{"formula": "Ba3TiSi2O9", "sg": "C2/c", "xc": "r2SCAN+rVV10", "net magnetic moment μ [Bohr magnetons per atom]": 0.0}
{"formula": "monoclinic Br4CaPb", "sg": "P21/c", "xc": "rev-vdW-DF2", "volume per atom [Å^3/atom]": 34}
{"formula": "Cd2SnS4", "sg": "I-42m", "xc": "r²SCAN", "volume per atom [Å^3/atom]": 27}
{"formula": "monoclinic AsH2Na", "sg": "C2", "xc": "DD-r2SCANH with spin-orbit coupling", "E_g^dir − E_g (DD-r2SCANH) [eV]": 0.21}
{"formula": "cubic BiLi2Pd", "sg": "F-43m", "xc": "r²SCAN", "crystal density [g/cc]": 7.89, "energy relative to the most stable decomposition products [meV/atom]": -16, "cohesion energy [eV per atom]": 2.93, "N(E_F) [per eV per atom]": 0.31}
{"formula": "cubic AlZr3", "sg": "Pm-3m", "xc": "r²SCAN", "crystal density [g/cc]": 5.95, "energy relative to the most stable decomposition products [meV/atom]": -11, "cohesion energy [eV per atom]": 5.47, "N(E_F) [per eV per atom]": 0.68, "experiment": "density 5.971 g/cm³ (X-ray density)"}
{"formula": "LiSc(SO4)2", "sg": "P-4", "xc": "HSE", "calculated min. direct gap [eV]": 6.58}
{"formula": "tetragonal AsCuHfSi", "sg": "P4/nmm", "xc": "r2SCAN+rVV10", "formation energy from the elements [eV per atom]": -0.6}
{"formula": "CsTaF6", "sg": "R-3", "xc": "r2SCAN, of the electrons alone, at long wavelengths", "n": 1.463, "optical anisotropy Δn": 0.019}
{"formula": "hexagonal BaBiLi", "sg": "P63/mmc", "xc": "r2SCAN+rVV10", "formation energy from the elements [eV per atom]": -1.0}
{"formula": "orthorhombic perovskite NaO3Ta", "sg": "Pnma", "xc": "r²SCAN", "formation energy from the elements [eV per atom]": -2.9, "experiment": "formation enthalpy -1378 kJ/mol (orthorhombic perovskite, powder, 298 K, oxide melt solution calorimetry with thermochemical cycle)"}
{"formula": "tetragonal Al2GeI2", "sg": "I-4m2", "case": "temperature: 300, bands: hse06, carriers: holes, doping: 19", "xc": "phonons at Γ and the response to a field (r2SCAN+rVV10)", "ε_static as supplied to AMSET": 8.3, "effective polar phonon energy [meV]": 27}
{"formula": "monoclinic O4PbSb2", "sg": "C2/m", "xc": "HSE", "calculated E_gap [eV]": 3.3}
{"formula": "monoclinic F3LiN2Sr4", "sg": "C2/m", "xc": "r²SCAN", "formation energy from the elements [eV per atom]": -2.3}
{"formula": "orthorhombic GaNaO4Sn", "sg": "Pmmn", "case": "temperature: 300", "xc": "Boltzmann equation in PET-MAD, on a structure that the potential relaxed and DFT didn't", "fractional contribution of the wave-like channel to κ_ph at T = 300 K from the BTE using a machine-learning potential (MLP) [%]": 9, "Γ_4ph/Γ_total of heat-carrying modes (300 K, BTE, ML potential) [%]": 4, "phonon mean free path at which the normalized cumulative κ_L reaches 0.5 (BTE with an MLFF, T = 300 K) [nm]": 24.5}
{"formula": "rhombohedral Cu3MgS8", "sg": "R-3", "xc": "r²SCAN", "crystal density [g/cc]": 3.87, "energy relative to the most stable decomposition products [meV/atom]": 38, "cohesion energy [eV per atom]": 3.47, "N(E_F) [per eV per atom]": 0.43}